Computed values

At the EAM (force field) level, CoCu₂ (No. 164) shows a cell volume per atom of 11.6 A^3/atom.
According to PBEsol, Au₃Ag₂Cu₂Al₂ (No. 156) (under an applied pressure of 4.5 GPa) has a cell volume per atom of 14.8 A^3/atom.
At the PBEsol level, Ba₃ZrTi₂O₉ (No. 35) shows a cell volume per atom of 13.5 A^3/atom.
At the MACE-MPA-0 (machine-learned potential) level, Li₂AgAs (No. 63) shows a cell volume per atom of 18.1 A^3/atom.
At the MACE-MPA-0 (machine-learned potential) level, fluorite-type ScH2 (Fm-3m) shows a cell volume per atom of 9.0 A^3/atom. Experiment gives ScH2 (Fm-3m) a volume of 9.12 Å³/atom (diffraction).
According to rigid-ion Morse (force field), Sn3GeO8 (P2) has a cell volume per atom of 11.2 A^3/atom.
According to MACE-MPA-0 (machine-learned potential), Ti₃Nb₂C₂N₃ (No. 160) ((0001)-plane biaxial strain: +1.5%) has a cell volume per atom of 10.5 A^3/atom.
According to rigid-ion Morse (force field), Cu₂ZnSnO₄ (No. 164) (under an applied pressure of 4 GPa) has a cell volume per atom of 12.7 A^3/atom.
According to LDA, Mg₆CdZnSe₈ (No. 65) ((100)-plane biaxial strain: +1%) has a cell volume per atom of 20.0 A^3/atom.
According to PET-OMAD-S+D3(BJ) (machine-learned potential), InGaTe₂ (No. 187) ((0001)-plane biaxial strain: +1.6%) has a cell volume per atom of 31.0 A^3/atom.
At the r2SCAN level, InAl₂P₃ (No. 156) ((0001)-plane biaxial strain: -3.6%) shows a cell volume per atom of 21.0 A^3/atom.
According to PBEsol, YAgO2 (P63/mmc) has a cell volume per atom of 16.3 A^3/atom.
According to SevenNet-0 (machine-learned potential), Pd₄GeSi (No. 31) has a cell volume per atom of 15.0 A^3/atom.
At the rigid-ion Morse (force field) level, Ba₃Zr₂SnO₉ (No. 123) shows a cell volume per atom of 14.5 A^3/atom.
At the MACE-MPA-0 (machine-learned potential) level, SnHf₅N₈ (No. 166) ((0001)-plane biaxial strain: -1%) shows a cell volume per atom of 13.1 A^3/atom.
According to AM05, breithauptite (NiSb) (P63/mmc) has a cell volume per atom of 17.0 A^3/atom. As measured, it has a volume of 17.22 Å³/atom (diffraction).